Calculated properties

With r2SCAN, we obtain for ordered Sc0.25Ga0.25Al0.5N [Cm, monoclinic] a hole effective mass mh* harmonically averaged over directions of 2.186 m₀, a Voigt–Reuss–Hill shear modulus of 86.08 GPa, an E_Hill of 223.6 GPa, a Poisson's ratio from the Hill-averaged bulk and shear moduli of 0.299 and a longitudinal acoustic velocity (polycrystalline average) of 8.655 km/s.
With r2SCAN, we obtain for CuAu2SbSe4 [I-42m, tetragonal] (at 2 GPa) a relative volume variation of -2.919 %.
Calculations on 2H-MoTe2 with GW (G₀W₀@PBEsol) yield a calculated band gap of 0.96 eV. Experimentally, MoTe2 (P63/mmc) has a band gap of 0.88 eV (2H, 300 K, infrared measurement at ambient conditions).
Calculations on Tl2Se3 [C2/c, monoclinic] with GAM yield an electronic density of states near the Fermi level (within about 0.2 eV) of 0.449 states/eV per atom.
With PET-OMat-S (machine-learned potential), we obtain for CdAl4As4S [R3m] (remark: without LO-TO splitting) an ω_max(Γ) of 439 cm⁻¹.
Calculations on BiLaNa2Se2S2 [P2/m, monoclinic] with r2SCAN yield a hole effective mass mh* harmonically averaged over directions of 0.525 m₀, a highest Γ-point phonon frequency of the simulation cell of 229.5 cm⁻¹ and an excess enthalpy over a mechanical mixture of P2/m Na2LaBiS4 and P2/m Na2LaBiSe4 of 20.94 meV atom⁻¹.
With PBEsol, we obtain for ordered GaAl0.5In0.5NAs [Pm, monoclinic] an empirically estimated Vickers hardness of 8.012 GPa, a longitudinal acoustic velocity (polycrystalline average) of 5.557 km/s, a S-wave velocity of the polycrystalline material of 3.083 km/s and a θD^el of 397.1 K.
With EAM (force field), we obtain for Mo7Ti [P4/mmm, tetragonal] (under biaxial strain of -2% in the (001) plane) a mean atomic volume of 15.4 Å3/atom.
With HISS, we obtain for LiPt2Ru [P4/mmm, tetragonal] (constrained to the RuPt2Au lattice) a calculated band gap of 0.00 eV.
With PBEsol, we obtain for ThAgLiRb2O4 [Cm, monoclinic] a static relative permittivity of 12.3.
With PBEsol, we obtain for RhCaO6Br [P312, trigonal] a calculated min. direct gap of 0.681 eV.
With r2SCAN, we obtain for SrPdCl4 [I4/mcm] a mean atomic volume of 25.5 Å3/atom.